First-principles data

PET-OMAD-S+D3(BJ) (machine-learned potential) gives Hg2STe [P-4m2] a mean atomic volume of 28.8 Å3/atom. PET-OMat-S+D3(BJ) (machine-learned potential) predicts that GeHfO6Zn2 [R3] (+0.8% biaxial strain parallel to (0001)) has a mean atomic volume of 10.9 Å3/atom. HSE06@PBE gives gallium monophosphide a computed minimum vertical band gap of 2.804 eV. In the lab, it shows a smallest direct gap of 2.78 eV (zincblende, 300 K). PET-OMAD-S (machine-learned potential) predicts that In4Li5 [P-3m1] (uniaxial strain ε = +2.4% along [11-20]) has a mean atomic volume of 19.0 Å3/atom. GFN1-xTB (tight binding) gives anatase TiO2 [I41/amd] (at 6 GPa) a computed minimum vertical band gap of 1.731 eV. Experiment gives TiO2 (anatase, I41/amd) at ambient pressure a smallest direct gap of 3.98 eV (experiment quoted from earlier work). r2SCAN predicts that Ge3Si5Sn2 [R3m] (uniaxial strain ε = +2.4% along [0001]) has a mean atomic volume of 24.0 Å3/atom. PBE+U predicts that C2NiO6Sr [R-3m] has a mean atomic volume of 11.8 Å3/atom. GFN1-xTB (tight binding) predicts that MoS4Zr [P-6m2] (remark: doubtful: it relaxed to a cell whose proportions differ from the given one's by over 8%) has a GH of 20.14 GPa, an E_VRH of 53.66 GPa, an elastic stiffness coefficient c11 of 128.1 GPa, an elastic stiffness coefficient c12 of 54.72 GPa and an elastic stiffness coefficient c13 of 17.03 GPa. rSCAN gives gadolinium nickel borocarbide [I4/mmm] a magnetic moment per atom of 1.20 μB/atom. In the lab, it shows a saturation moment per atom of 1.2 μB (single crystal, in a saturating field, 1.5 K, extraction magnetometry). SevenNet-0 (machine-learned potential) predicts that bilayer calcium ruthenate [I4/mmm] has an elastic stiffness coefficient c44 of 41.12 GPa, a polycrystalline Poisson's ratio ν (Hill average) of 0.383, an isotropic aggregate VP of 6.542 km s⁻¹, a polycrystalline shear wave velocity of 2.848 km s⁻¹ and a θD from the mean sound velocity of 410.9 K. When Ca3Ru2O7 (Cmc21) is measured, the Debye temperature is 480 K (calorimetric, low-temperature heat capacity fit). r2SCAN gives chromium thiobromide [Pmmn] a magnetic moment per atom of 1.00 μB/atom. In the lab, it shows a saturation moment per atom of 0.9167 μB (orthorhombic layered van der Waals, single crystal, in a saturating field, magnetization). PBEsol predicts that Ga4Ru3 [C2/m] (+1% biaxial strain parallel to (100)) has a maximum first-shell Ga–neighbour separation r_max of 2.888 Å and a strain along the (100) plane normal of -1.485 %. PBE predicts that copper iron diselenide [P3m1] (-0.75% biaxial strain parallel to (0001)) has a magnetic moment per atom of 0.91 μB/atom. PW91+U predicts that CFeO2Sr [P4/mmm] (uniaxial strain ε = -4.5% along [001]) has a magnetic moment per atom of 0.40 μB/atom. PBE+D3(BJ) predicts that disilicon dinitride oxide [Cmc21] (+2% biaxial strain parallel to (100)) has an energy relative to the unstrained structure of 7.596 meV atom⁻¹ and a mean in-plane stress (negative in compression) of 5.155 GPa. PET-OMAD-S+D3(BJ) (machine-learned potential) predicts that wurtzite aluminum monophosphide has a GH of 40.37 GPa, an E_VRH of 104.8 GPa, an elastic stiffness coefficient c11 of 145.9 GPa, an elastic stiffness coefficient c12 of 64.81 GPa, an elastic stiffness coefficient c13 of 47.03 GPa and an elastic stiffness coefficient c33 of 165.6 GPa. PBEsol+U predicts that Bi2FeO6Sc [R3] (uniaxial strain ∥ [0001]: +2.4%, transverse dimensions constant) has a largest atomic spin magnetic moment of 4.186 μB. PBE+D3(BJ) gives PtSeTe [P3m1] (P3m1 atomic arrangement with 75% mixed pairs) a mean density of states in a window of roughly ±0.4 eV centred on EF of 0.346 states/eV per atom and an energy difference ΔE with respect to the P-3m1 arrangement having 50% dissimilar-atom pairs of -5.498 meV atom⁻¹. PET-OMat-S (machine-learned potential) gives AuCe4Cu2Pd [Pmmm] a GH of 23.16 GPa and an E_VRH of 62.03 GPa. PBE0@PBE gives MgH2MoO5 [P-1] (-1% uniaxial strain along [001]) a computed Eg of 6.60 eV. r2SCAN gives a two-dimensional crystal of MoSe4W (+3% in-plane biaxial strain) a nearest-neighbor distance averaged over all atoms of 2.553 Å, a geometric thickness (center to center of the outermost atoms) of 3.255 Å, a shortest bond length from Se to its first coordination sphere of 2.548 Å and a maximum first-shell Se–neighbour separation r_max of 2.565 Å. PBEsol gives HfMo4N6Zr [P312] (+1% biaxial strain parallel to (0001)) a computed Eg of 0.00 eV. EAM (force field) predicts that Co2Fe3Ni [Cmmm] (-2% biaxial strain parallel to (001)) (remark: doubtful: it relaxed to a cell whose proportions differ from the given one's by over 8%) has a mean atomic volume of 11.3 Å3/atom. PBE+D3 gives As [Cmce] a computed Eg of 0.00 eV. Measurements on it find a band gap of 0.3 eV (orthorhombic, approximate, electrical gap, conductivity vs temperature).